crystal  space group  case  functional  remark  result  measured
PbSb2O6  No. 162  -  SevenNet-l3i5 (machine-learned potential)  -  volume per atom 15 Å³/atom  volume 14.54 Å³/atom (diffraction)
ordered Zr0.5Ti0.5O2  No. 13  (001) slab, 10.2 Å film  HSE06  -  calculated smallest direct gap 3.881 eV  bulk Zr0.5Ti0.5O2 (alloy, Pbcn): band gap 3.65 eV (diffuse reflectance at room temperature)
AgCo2  No. 139  (110) slab, 9.4 Å film  PBEsol  -  net magnetic moment μ 1.1 Bohr magnetons per atom  -
MoWGe2Si2  No. 65  neutral Ge vacancy (V_Ge), 36-atom cell, from the pure elements  r²SCAN+D3(BJ)  doubtful: it includes the strain energy of another functional's geometry  defect formation enthalpy ΔH_f 1.9 eV  -
NiCoBr4  No. 12  two-dimensional (2D) nanosheet, 1 layer  PBE  -  highest spin magnetic moment among all atomic sites 2.457 μ_B  -
In2Sb6Se6TeS5  -  two-dimensional (2D) nanosheet  LAK  doubtful: it includes the strain energy of another functional's geometry  ΔH_f -0.3 eV/atom  -
Al4NiPt2Ir  No. 25  -  r2SCAN  -  DOS within ~0.4 eV of E_F 0.344 states/eV per atom  -
CdYRbAs2  No. 36  (010) slab, 7.5 Å film  PBE0@PBE  -  ionization energy 4.1 eV  -
Si3Se2O4  No. 5  Sb replacing Si (Sb_Si) (4-fold site), 1 in 9  HSEsol  -  calculated maximum bandgap in the neighbourhood of the Fermi energy 1.103 eV; calculated E_LUMO − E_HOMO 0.000 eV  -
NbCoPb  F-43m  (110) surface, 10.6 Å film  LDA  -  ionization energy 4.5 eV  -
zinc-blende GaN  F-43m  neutral Ga vacancy, 32-atom cell  PBE  -  mean radial displacement of the defect's first coordination shell (positive outward) 0.199 Å; greatest distance moved by any host atom 0.199 Å  -
TiHf2C3  No. 164  (10-10) slab, 8.3 Å film  PET-MAD-S 1.6 (machine-learned potential)  -  surface energy per unit area 4.1 J m-2  -
AuGa  -  (001) film, about 9 Å thick  r2SCAN  doubtful  DOS within ~0.2 eV of E_F 0.365 states/eV per atom  -
GeSi5N8  Pm  neutral Ar interstitial, 28-atom cell  r2SCAN  -  greatest distance moved by any host atom 0.244 Å  -
In2SeS  R3m  sheet, 3 layers  rVV10  -  hole effective mass (harmonic mean over directions) 1.885 m_e  -
SnHfO4  -  slab model of the (010) surface, about 7 Å thick ({100} on the underlying tetragonal axes), with S for the outermost O  PBEsol  -  conduction band minimum below the vacuum level 5.4 eV  -
YSc2Sb3  Immm  -  PBE  -  DOS within ~0.4 eV of E_F 0.199 states/eV per atom; orientationally averaged unscreened plasma frequency 2.711 eV; direction-averaged ρλ 45.42 10⁻¹⁶ Ω m²; excess enthalpy over a mechanical mixture of Fm-3m YSb and Fm-3m ScSb 15.79 meV atom⁻¹  -
2H-WSSe  No. 186  two-dimensional (2D) nanosheet, 2 layers  r²SCAN+D3(BJ)  doubtful  ionization energy 5.8 eV  -
TiGeO4  No. 65  (010) slab, 9.6 Å film  PBEsol  -  conduction band minimum below the vacuum level 6.7 eV  -
As2Te3  No. 12  -  PBE+D3(BJ)  -  mean spacing of neighbouring layers 6.989 Å  -
fergusonite YNbO4  C2/c  (010) surface, 10.9 Å film  PBEsol  -  mean nearest-neighbour distance 1.926 Å; height difference between the highest and lowest nuclei in the film 10.10 Å; shortest nearest-neighbor distance 1.838 Å  -
PbCsBrCl2  No. 123  -  HSE06@PBE  -  calculated band gap 2.3 eV  PbCsBrCl2 (alloy, Pnma): band gap 2.88 eV
W2NbTaSe8  No. 25  Bi replacing Se (Bi_Se) (site 3 of 4), 1 in 16  PBE+D3(BJ)  -  substitution energy E_sub 1.7 eV  -
Al2GaIn3N6  No. 1  neutral In vacancy (V_In) (site 3 of 3), 24-atom cell  r2SCAN  -  mean radial displacement of the defect's first coordination shell (positive outward) 0.122 Å; greatest distance moved by any host atom 0.189 Å  -